molybdenum monocarbide (Cmcm, no. 63); vdW-DF2 (remark: without LO-TO splitting); ω_max(Γ) 479 1/cm
Ba₃Ta₂O₈ (R3̄m, no. 166); PET-OMAD-S (machine-learned potential); cell volume per atom 17.2 Å^3/atom
Na₂LiInBr₂Cl₄ (P1, no. 1), +1.6% uniaxial strain along [100]; DFT-HSE06; calculated minimum direct band gap 4.638 eV
Ga₃Al₂AsSb₄ (Imm2, no. 44), +1.5% uniaxial strain along [010]; DFT-HSE06; lowest q = 0 optical phonon frequency ν_opt (minus sign if imaginary) 49.66 1/cm
RuRh₂Ag (P3m1, no. 156), on the lattice of RuCo2Ag; MACE-MPA-0 (machine-learned potential) (remark: without LO-TO splitting); ω_max(Γ) 276 1/cm
BaSrHf₃O₈ (Cm, no. 8); DD-r²SCANH; calculated minimum direct band gap 7.289 eV
PtAg (P6₃/mmc, no. 194); DFT-HSE06; density of states N(E) averaged over approximately E_F ± 0.2 eV 0.325 states/eV per atom; ⟨v_F⟩ 10.37 10⁵ m/s
Mg3Ca (Fm-3m); DFT-HSE06; calculated VBM–CBM gap 0.00 eV
PdCuAl₂ (P4/mmm, no. 123); DFT-r2SCAN; (ρλ)_ab 10.88 10⁻¹⁶ Ω m²; c-axis resistivity–mean free path product 11.20 10⁻¹⁶ Ω m²
Ga5P2AsSb2 (I-4m2); r²SCAN+SOC; ΔE_f -0.33 eV atom⁻¹
CdAlGaSe₃Te (P1, no. 1), +1.5% biaxial strain in the (100) plane; SOGGA11-X; calculated minimum direct band gap 4.091 eV
PbO2 (I41/amd), -3% biaxial strain in the (100) plane; DFT-r2SCAN; cell volume per atom 15.4 Å^3/atom [expt.: unstrained PbO2 (P42/mnm): volume = 13.88 Å³/atom (diffraction)]
ScSnN (P-6m2); DFT-r2SCAN; density of states N(E) averaged over approximately E_F ± 0.2 eV 0.259 states/eV per atom
V3Ti (Cmmm); DFT-PBEsol; cell volume per atom 13.8 Å^3/atom
NbWB₂ (Pmc2₁, no. 26); DFT-PBEsol (remark: without LO-TO splitting); ω_max(Γ) 650 1/cm
HfRuIr₆ (P4/mmm, no. 123); vdW-DF; ΔE_f -0.38 eV atom⁻¹
BaMgAl (I4/mmm, no. 139), +2% uniaxial strain along [110]; DFT-r2SCAN; unit cell dimension a 4.915 angstrom; cell parameter along the c axis 16.09 angstrom; density ρ 3.225 g/cm^3; mean distance to the closest neighbouring atom 3.153 angstrom; shortest Ba nearest-neighbour distance 3.661 angstrom; distance from Ba to its farthest first-shell neighbor 4.280 angstrom
AlIn3SnO8 (Cm); HSE06+BSE; refractive index at 589 nm including excitonic effects 1.974
NaTaOCl₄ (C2, no. 5); DD-r²SCANH+SOC; calculated minimum direct band gap 5.096 eV
Sr₂Au₂ZnSi₅ (Amm2, no. 38); PET-OMat-S (machine-learned potential); ΔE_f -0.35 eV atom⁻¹
PbHg₂ZnS₄ (I4̄2m, no. 121); PBEsol0+SOC; calculated VBM–CBM gap 2.04 eV
dihafnium sulfide (P6₃/mmc, no. 194), +2.4% biaxial strain in the (10-10) plane; HSE12s+SOC; strain energy per atom 19.89 meV/atom; ⟨σ_∥⟩ (tension positive) 6.538 GPa
CaCu₂SiP (I4mm, no. 107); DFT-HSE06 (remark: without LO-TO splitting); ω_max(Γ) 452 1/cm
BaPdO3 (C2/m); DFT-r2SCAN (remark: doubtful); m_e* 1.16 m₀